Cd4S2SeTe in Amm2
functional: DFT (PBEsol)
average volume per atom: 27.8 A^3/atom

intermetallic La2Pd6In in No. 164
functional: DFT (PBEsol)
average volume per atom: 19.5 A^3/atom

calcium arsenide (CaAs2) in No. 11
functional: HISS
average volume per atom: 23.1 A^3/atom

intermetallic CoPt8 in No. 139
functional: EAM (force field)
average volume per atom: 14.6 A^3/atom

intermetallic Ba3PtPd4Au4 in No. 3
functional: r2SCAN meta-GGA
average volume per atom: 21.6 A^3/atom

BaSr3Zr2S4Te4 in Amm2
functional: N12
average volume per atom: 29.1 A^3/atom

GaAl3S4F4 in No. 156
functional: PET-MAD-S 1.6+D3(BJ) (machine-learned potential)
average volume per atom: 18.8 A^3/atom

intermetallic AgAuCuSn in No. 11
functional: DFT (PBEsol)
average volume per atom: 17.0 A^3/atom

intermetallic Rh6TiAl in No. 25
functional: r2SCAN meta-GGA
average volume per atom: 13.9 A^3/atom

scandium zirconium oxide (Sc6Zr2O) in No. 12
functional: SevenNet-0 (machine-learned potential)
remark: doubtful: it relaxed to a cell whose proportions differ from the given one's by over 8%
average volume per atom: 21.5 A^3/atom

zirconium niobium bismuth antimonide (Zr4Nb4Bi3Sb) in No. 38
functional: PET-OMat-S (machine-learned potential)
average volume per atom: 22.5 A^3/atom

tantalum niobium silver fluoride (TaNbAgF12) in No. 1
functional: r2SCAN+D3(BJ)
average volume per atom: 14.0 A^3/atom

lanthanum yttrium scandium oxide (La2YScO6) in No. 146
functional: r2SCAN meta-GGA
average volume per atom: 15.2 A^3/atom

intermetallic MnFe8 in No. 139
functional: DFT (PBEsol)
average volume per atom: 10.8 A^3/atom

intermetallic Cr3Pd2 in No. 139
functional: r2SCAN meta-GGA
average volume per atom: 12.9 A^3/atom

intermetallic Pt3Cu in No. 166
functional: PET-MAD-S 1.6 (machine-learned potential)
average volume per atom: 14.5 A^3/atom

intermetallic Ag12In3Au in No. 229
functional: PET-OMat-S (machine-learned potential)
average volume per atom: 18.7 A^3/atom

zirconium sulfide (ZrS2) in No. 166
functional: SevenNet-l3i5+D3(BJ) (machine-learned potential)
average volume per atom: 22.4 A^3/atom

strontium lanthanum yttrium oxide (Sr2LaYO8) in No. 8
functional: DFT (PBEsol)
average volume per atom: 15.1 A^3/atom

intermetallic ZrCoZn in No. 11
functional: DFT (PBEsol)
average volume per atom: 14.9 A^3/atom

FeB-type HfSi
functional: PET-MAD-S 1.6 (machine-learned potential)
average volume per atom: 16.9 A^3/atom
measured: volume = 16.97 Å³/atom (diffraction)

intermetallic SrCu4Ga4 in No. 87
functional: r2SCAN meta-GGA
average volume per atom: 17.6 A^3/atom

In2BiSbTe6 in No. 6
functional: rVV10
average volume per atom: 33.9 A^3/atom

intermetallic Mg2FeGa3 in No. 194
functional: r2SCAN meta-GGA
remark: doubtful
average volume per atom: 16.3 A^3/atom